PET-OMat-S (machine-learned potential) predicts that UNiSn5 (space group P4/mmm) has an elastic stiffness constant C44 of 11.22 GPa, a ν_H of 0.379, a longitudinal sound speed in the polycrystalline material of 3.115 km/s, a transverse elastic wave velocity in the polycrystal of 1.376 km/s and a Debye temperature from elastic constants of 161.6 K.

GFN1-xTB (tight binding) gives ordered Si0.5Sn0.5 (space group No. 115) an elastic stiffness constant C44 of 24.45 GPa, a ν_H of 0.354, a Vickers hardness predicted by an empirical model of 3.384 GPa, a longitudinal sound speed in the polycrystalline material of 4.689 km/s, a transverse elastic wave velocity in the polycrystal of 2.229 km/s and a Debye temperature from elastic constants of 248.8 K.

vdW-DF predicts that SrSnP2O8 (space group No. 12) (remark: doubtful: it includes the strain energy of another functional's geometry) has an E_f of -2.26 eV per atom.

As measured, Te (P3221) has a volume of 33.77 Å³/atom (diffraction). HISS gives Te (space group No. 221) a volume per atom of 31.3 Å³ per atom.